First-principles data

According to r²SCAN+U, Cr3 F5 O2 [C2/c, No. 15] has a maximum atomic magnetic moment μ<sub>max</sub> of 2.35 μ_B, a magnetisation μ<sub>0M</sub> of 0.00 T and an E(lowest non-FM order) − E(FM) of -19 meV per magnetic atom.
According to PBE+U, KFeO2 [Pna21] has a maximum atomic magnetic moment μ<sub>max</sub> of 3.57 μ_B, a magnetisation μ<sub>0M</sub> of 0.00 T and an E(lowest non-FM order) − E(FM) of -372 meV per magnetic atom. Measurements on KFeO2 (Pbca) find an ordered moment of 3.91 μB (for Fe).
According to r²SCAN, B2 MnNi [Pm-3m, No. 221] has a maximum atomic magnetic moment μ<sub>max</sub> of 3.78 μ_B, a magnetisation μ<sub>0M</sub> of 2.25 T, a magnitude of the spin polarization at the Fermi level of 40 % and an E(lowest non-FM order) − E(FM) of 125.6 meV per magnetic atom.
According to r²SCAN, full-Heusler YbNi<sub>2</sub>Sn has a maximum atomic magnetic moment μ<sub>max</sub> of 0.47 μ_B, a magnetisation μ<sub>0M</sub> of 0.00 T, a magnitude of the spin polarization at the Fermi level of 0.0 % and an E(lowest non-FM order) − E(FM) of -35 meV per magnetic atom.